First-principles data

Calculations on rock-salt NbC (space group Fm-3m) with revTPSS yield a ΔEf of -0.66 eV atom⁻¹. Measurements on NbC (Fm-3m) find a formation enthalpy of -140.6 kJ/mol (face-centred cubic).
Calculations on NaB15 (space group Imma) with SCAN yield a unit-cell parameter a of 5.822 Å, a length of lattice vector b of 10.238 Å and a lattice parameter c of 8.395 Å. Experimentally, it has a = 5.847, b = 10.298, c = 8.415 Å (diffraction, on the paper's own axes).